Simulation summary

| compound | space group | system | theory | remark | result | experiment |
|---|---|---|---|---|---|---|
| tetragonal Ga<sub>4</sub>NAs<sub>2</sub>Sb | I-4 | Te atom occupying a Sb lattice site, 1-in-4 replacement | LAK | - | theoretical widest gap near the Fermi level 0.281 eV; theoretical gap between filled and empty levels 0.000 eV | - |
| tetragonal indium gallium aluminum nitride (InGa<sub>5</sub>Al<sub>2</sub>N<sub>8</sub>) | P-4m2 | O atom occupying a N lattice site (next to 1 Al and 3 Ga), 1-in-16 replacement | r2SCAN | - | theoretical widest gap near the Fermi level 2.036 eV; theoretical gap between filled and empty levels 0.000 eV | - |
| cubic potassium strontium rhodium hydride (KSrRhH<sub>6</sub>) | F-43m | - | DSH | - | theoretical widest gap near the Fermi level 5.796 eV; theoretical gap between filled and empty levels 5.796 eV | - |
| orthorhombic strontium stannate | Imma | W atom occupying a Sn lattice site, 1-in-6 replacement | PBEsol | doubtful: the moment doesn't fit the electron count, so bands are partly filled on this k-mesh | theoretical widest gap near the Fermi level 2.065 eV; theoretical gap between filled and empty levels 0.000 eV | undoped SrSnO3 (Pnma): band gap = 3.88 eV (powder, optical absorption edge) |
| YScN2 | R-3m | - | DD-r²SCANH | - | theoretical widest gap near the Fermi level 0.985 eV; theoretical gap between filled and empty levels 0.985 eV | - |
| monoclinic sodium indium sulfide (Na<sub>5</sub>InS<sub>4</sub>) | P2<sub>1</sub>/m | Zn atom occupying an In lattice site, 1-in-4 replacement | HSE06 | - | theoretical widest gap near the Fermi level 2.546 eV; theoretical gap between filled and empty levels 0.528 eV; net spin moment of the cell 1 μB; largest spin moment on one atom 0.274 μB | - |
| rhombohedral sodium aluminum lead oxide (NaAlPb<sub>2</sub>O<sub>6</sub>) | R3 | Li atom occupying a Na lattice site, 1-in-4 replacement | SCAN+rVV10 | - | theoretical widest gap near the Fermi level 0.973 eV; theoretical gap between filled and empty levels 0.973 eV | - |
| orthorhombic magnesium sulfide | Pmmn | - | GW (G0W0 from r²SCAN) | - | theoretical widest gap near the Fermi level 5.109 eV; theoretical gap between filled and empty levels 5.109 eV | - |